Computed values

With r2SCAN, we obtain for orthorhombic Tl2In [Cmmm] a crystallographic density D_x of 10.03 g cm⁻³, a decomposition energy (negative if stable) of 32 meV/atom, a cohesive energy E_c of 2.16 eV per atom and a DOS at the Fermi level of 0.44 per eV per atom.

With PBEsol, we obtain for orthorhombic InAl2N3 [Cmc21] an algebraically smallest principal piezoelectric strain constant under a polar-axis field of -3.0 pC/N, a maximum thickness-shear electromechanical coupling coefficient k² of 7.1 %, a largest transverse piezoelectric stress coefficient e31,f of a film clamped in plane of 1.14 C/m² and a largest ratio of the squared effective piezoelectric coefficient e31,f to the absolute permittivity of 11.8 GPa.

Calculations on monoclinic LiTi2O4 [C2/m] with r2SCAN yield a formation enthalpy of -3.06 eV per atom.

In the lab, CuFeO2 (P63/mmc) shows a volume of 11.42 Å³/atom (diffraction). Calculations on 2H-CuFeO2 [P63/mmc] with r2SCAN yield a mean atomic volume of 11.3 Å³ per atom.

Calculations on tetragonal Ca4MnS5 [I-4] with r2SCAN+rVV10 yield a formation enthalpy of -1.90 eV per atom.

With r2SCAN, we obtain for antifluorite Na2O an elastic shear modulus of 35 GPa and a modulus of elasticity in tension of 85 GPa.

With Ziman's formula (on r2SCAN's electron-phonon coupling, with PBEsol's spin-orbit correction), we obtain for Sc3Hf2N4 [C2/m] (spin-orbit: if heavy) a relative increase in electron-phonon resistivity with temperature at 300 K in r²SCAN (spin-orbit correction included, if any) of 0.462 % per K.

With DD-RSH-CAM with spin-orbit coupling, we obtain for Zn3BeS4 [R3m] a calculated DD-RSH-CAM minimum direct gap minus fundamental gap of 0.00 eV.

With r2SCAN with independent particles and r2SCANh's gap, at long wavelengths, we obtain for rhombohedral HgP [R-3m] (gap: own, wavelength: 589, thickness: 500) an independent-particle refractive index in the long-wavelength limit of 4.266 and a zero-frequency birefringence at the independent-particle level of 0.828.

Calculations on cubic Ti2Ni [Fd-3m] with r2SCAN yield a bulk modulus K of 151 GPa.

With r2SCAN+rVV10, we obtain for rhombohedral Sc2CO [R-3m] a net spin moment of 0.00 μB per atom.

With r2SCAN, we obtain for tetragonal ThCu2Si2 [I4/mmm] an intermediate-to-maximum principal plasma frequency ratio of 1, a planar-surface α_s of 46 %, a T_vis (daylight, 10 nm thick film) of 21 %, a quasi-static Q_LSPR (−ε_1/ε_2) at 633 nm of 0.00, a reflectivity R(λ = 633 nm) of 49 % and a ΔR between polarizations at 633 nm of 13 points.

With r2SCAN, we obtain for monoclinic Sc8As4Se3(20-1) [C2/m] a surface formation energy of 0.68 J m⁻².

With r2SCAN, with independent particles, we obtain for Zr3Te [I-4] a film extinction coefficient at 365 nm of 2.39 and an index of refraction of the film at 365 nm of 2.31.

With r2SCAN+rVV10, we obtain for rhombohedral KYTe2 [R-3m] a crystallographic density D_x of 4.55 g cm⁻³, a decomposition energy (negative if stable) of -161 meV/atom and a cohesive energy E_c of 4.23 eV per atom.

Calculations on monoclinic Ni3Pd4 [C2/m] with G₀W₀@r2SCAN yield a hot-electron lifetime at 2 eV (G0W0) of 3.9 fs, a G0W0 electron inelastic mean free path at 2 eV of 4.8 nm, a G0W0 electron inelastic mean free path at 5 eV of 2.1 nm, a G0W0 hole lifetime at 2 eV of 1.7 fs and a G0W0 hole inelastic mean free path at 2 eV of 0.4 nm.

Calculations on tetragonal LiMg2InTe4 [I-42m] with strained cells' levels (r2SCAN, without spin-orbit coupling) yield a hole deformation potential of 1.1 eV.

Calculations on zinc-blende BeSe(110) with r2SCAN yield a surface formation energy of 0.57 J m⁻².

Calculations on the (102) surface of In2SbP [I-42d] with r2SCAN yield a surface formation energy of 0.55 J m⁻².

With perturbation theory (r2SCAN), we obtain for orthorhombic Ga4Te3 [Pnnm] an AMSET input high-frequency relative permittivity of 17.6.

With r2SCAN, we obtain for orthorhombic NiRhB [Pnma] a mean atomic volume of 9.8 Å³ per atom.

With r2SCAN, we obtain for orthorhombic Y2CdPb3 [Cmmm] a crystallographic density D_x of 9.30 g cm⁻³, a decomposition energy (negative if stable) of 4 meV/atom, a cohesive energy E_c of 3.46 eV per atom and a DOS at the Fermi level of 0.47 per eV per atom.

In experiments on MnAl (τ (L1_0), P4/mmm), the density is 5.2 g/cm³. With r2SCAN, we obtain for τ-MnAl [P4/mmm] a crystallographic density D_x of 4.90 g cm⁻³, a decomposition energy (negative if stable) of -66 meV/atom, a cohesive energy E_c of 3.74 eV per atom and a DOS at the Fermi level of 0.36 per eV per atom.

With HSE06, we obtain for orthorhombic K2SiN2 [Ibam] a calculated minimum direct band gap of 3.52 eV.